Simulation summary

perovskite MgCNi3, -1.6% uniaxial strain parallel to [001] by MACE-MPA-0 (machine-learned potential) => cell volume per atom 11.0 Å^3/atom
A15 V3Pb [Pm-3n, No. 223] by MS2 => cell volume per atom 15.3 Å^3/atom [experimental value: volume = 15.04 Å³/atom (diffraction)]
Sc3InN4 [R-3m, No. 166], -1.5% uniaxial strain parallel to [0001] by PET-OMAD-S+D3(BJ) (machine-learned potential) => cell volume per atom 11.1 Å^3/atom
Y2InN3 [P-3m1, No. 164], +2% uniaxial strain parallel to [0001] by LDA => cell volume per atom 13.6 Å^3/atom
simple cubic Ge [Pm-3m, No. 221] by PET-OMAD-S (machine-learned potential) => cell volume per atom 18.9 Å^3/atom [experimental value: Ge (Fd-3m): volume = 22.63 Å³/atom (diffraction)]
LaNbO4 [Cmmm] by SevenNet-l3i5 (machine-learned potential) => cell volume per atom 15.2 Å^3/atom [experimental value: LaNbO4 (C2/c): volume = 13.95 Å³/atom (diffraction)]
AgMoO3 [Pm-3m, No. 221] by PBEsol => cell volume per atom 11.6 Å^3/atom
Ba5SrMn6O18 [P-6m2, No. 187] by PBE+U => cell volume per atom 13.3 Å^3/atom
Cr2O3 [R-3c], at 10 GPa by PBE => cell volume per atom 9.3 Å^3/atom [experimental value: Cr2O3 (R-3c) at ambient pressure: volume = 9.64 Å³/atom (diffraction)]
W5Ni [Cmmm, No. 65], P = 7.5 GPa by CHGNet 0.3.0 (machine-learned potential) => cell volume per atom 15.0 Å^3/atom
FePt2Ni5 [P4/mmm] by PBEsol => cell volume per atom 11.8 Å^3/atom
Mo2Pt4NiSi5 [Pm, No. 6], -2% uniaxial strain parallel to [001] by PBEsol => cell volume per atom 14.4 Å^3/atom
ZrTaNbN3 [Imm2, No. 44], biaxially strained by +1.2% in the (001) plane by r2SCAN => cell volume per atom 11.3 Å^3/atom
ZrTi5N6 [C2/m] by PBEsol => cell volume per atom 9.8 Å^3/atom
CoFe [P-6m2, No. 187] by PBEsol => cell volume per atom 9.8 Å^3/atom [experimental value: CoFe (Pm-3m): volume = 11.66 Å³/atom (diffraction)]
Ge3Sb4 [P6_3/m, No. 176] by LDA => cell volume per atom 32.1 Å^3/atom
HfTaO4 [I-4m2, No. 119], P = 12 GPa by PBEsol => cell volume per atom 12.1 Å^3/atom
Zr2VIr3Si3 [Amm2, No. 38] by PBE => cell volume per atom 15.5 Å^3/atom
Sr4Ni6TeO16 [Fmm2, No. 42] by PBE+U => cell volume per atom 17.5 Å^3/atom
In4GaSc3N8 [P3m1] by PET-OMat-S (machine-learned potential) => cell volume per atom 15.0 Å^3/atom
Mg2CdZnO4 [P4/mmm, No. 123], biaxially strained by -1.5% in the (001) plane by SevenNet-l3i5 (machine-learned potential) => cell volume per atom 10.9 Å^3/atom
CdMgS2 [R3m, No. 160], biaxially strained by +0.5% in the (0001) plane by SevenNet-0 (machine-learned potential) => cell volume per atom 24.7 Å^3/atom
Y2ScAlN4 [Pmm2, No. 25] by PET-OMAD-S (machine-learned potential) => cell volume per atom 14.1 Å^3/atom
LiI [Fm-3m] by PBEsol => cell volume per atom 25.7 Å^3/atom [experimental value: volume = 27.00 Å³/atom (diffraction)]